First-principles data

We ran PBEsol+D3(BJ) on Hg<sub>3</sub>Cd<sub>2</sub>MgS<sub>6</sub> (Cm, No. 8) and found that its electron effective mass m* is 0.05 m_0.

We ran r2SCAN+D3(BJ) on a freestanding sheet of PtSnZr<sub>2</sub>S<sub>8</sub> (C2/m, No. 12) (1-layer) and found that its electron effective mass m* is 0.41 m_0.

When InYH<sub>6</sub>O<sub>6</sub> (P-6, No. 174) is calculated with GGA-PBE, the electron effective mass m* is 0.38 m_0.

When a freestanding sheet of 2H-WTe<sub>2</sub> (P6<sub>3</sub>/mmc, No. 194) (2-layer) is calculated with LDA (VWN), the electron effective mass m* is 0.46 m_0.

When Ti<sub>2</sub>CdMgO<sub>6</sub> (R3, No. 146) is calculated with GGA-PBE (remark: doubtful), the electron effective mass m* is 2.84 m_0.

We ran revTPSS on InGa3P3Sb (P1) and found that its electron effective mass m* is 0.08 m_0.

When a freestanding sheet of Hf<sub>2</sub>SSe<sub>3</sub> (Pm, No. 6) (1-layer) is calculated with DFT-LDA, the electron effective mass m* is 0.34 m_0.

When a freestanding sheet of ZrNCl (R-3m, No. 166) (2-layer) is calculated with optB88-vdW, the electron effective mass m* is 0.57 m_0.

We ran DFT-LDA on In<sub>2</sub>ScYN<sub>4</sub> (Pmm2, No. 25) and found that its electron effective mass m* is 0.25 m_0.

When WNiPbSrO<sub>6</sub> (F-43m, No. 216) is calculated with SCAN (remark: doubtful), the electron effective mass m* is 2.72 m_0.

We ran GLLB-SC on HfSSe (Cm, No. 8) (remark: doubtful) and found that its electron effective mass m* is 0.59 m_0.

We ran PBE+D3(BJ) on KCsH<sub>2</sub>F<sub>4</sub> (I422, No. 97) and found that its electron effective mass m* is 0.53 m_0.

We ran rev-vdW-DF2 on ZnPS3 (C2/m) and found that its electron effective mass m* is 0.27 m_0.

We ran GGA-PBE on Nb<sub>2</sub>LiNaBr<sub>12</sub> (Pc, No. 7) (remark: doubtful) and found that its electron effective mass m* is 1.97 m_0.

We ran TPSS on Zn<sub>3</sub>BeS<sub>4</sub> (P-43m, No. 215) and found that its electron effective mass m* is 0.23 m_0.

We ran GGA-PBE on InGa2Se2S (Cm) and found that its electron effective mass m* is 0.12 m_0.

We ran r²SCAN on Mg<sub>3</sub>Cs<sub>3</sub>BrCl<sub>8</sub> (Cm, No. 8) and found that its electron effective mass m* is 0.42 m_0.

When GaCs<sub>2</sub>BSe<sub>6</sub> (P2<sub>1</sub>, No. 4) is calculated with mBJ, the electron effective mass m* is 1.70 m_0.

When ScGaO3 (R32) is calculated with GGA-PBEsol, the electron effective mass m* is 0.44 m_0.

When GeSb<sub>2</sub>Se<sub>2</sub>Te<sub>2</sub> (R3m, No. 160) is calculated with rev-vdW-DF2, the electron effective mass m* is 0.12 m_0.

We ran GGA-PBEsol on AlGa<sub>2</sub>In<sub>2</sub>P<sub>5</sub> (Cm, No. 8) and found that its electron effective mass m* is 0.11 m_0.

We ran LAK on Al3PAs2 (Imm2) (remark: doubtful) and found that its electron effective mass m* is 0.34 m_0.

We ran rev-vdW-DF2 on Pt<sub>2</sub>SnS<sub>2</sub>Se<sub>4</sub> (C2, No. 5) (remark: doubtful) and found that its electron effective mass m* is 0.65 m_0.

We ran GLLB-SC on Be2TeSe (P-4m2) and found that its electron effective mass m* is 0.34 m_0.

We ran GFN1-xTB (tight binding) on SiGe<sub>5</sub>C<sub>6</sub> (P31m, No. 157) and found that its electron effective mass m* is 0.35 m_0.

As measured, GaAs (F-43m) has an electron mass of 0.067 m_e (zinc blende, literature value). When zinc-blende GaAs (F-43m) is calculated with DFT-LDA, the electron effective mass m* is 0.03 m_0.

We ran DFT-LDA on a freestanding sheet of Ge<sub>4</sub>NF<sub>4</sub>Cl (Cm, No. 8) (1-layer) and found that its electron effective mass m* is 2.19 m_0.

We ran RPBE on AlGa<sub>2</sub>ScIn<sub>2</sub>N<sub>6</sub> (Cm, No. 8) and found that its electron effective mass m* is 0.21 m_0.

We ran SCAN on InGaS3 (R3c) and found that its electron effective mass m* is 0.12 m_0.

We ran r2SCAN+rVV10 on MoWTe<sub>4</sub> (Cm, No. 8) (remark: doubtful) and found that its electron effective mass m* is 0.54 m_0.

We ran GGA-PBE on Mo<sub>3</sub>WS<sub>8</sub> (Cm, No. 8) and found that its electron effective mass m* is 0.75 m_0.

We ran GGA-PBEsol on Cu<sub>2</sub>Y<sub>4</sub>NaKS<sub>8</sub> (Amm2, No. 38) and found that its electron effective mass m* is 0.74 m_0.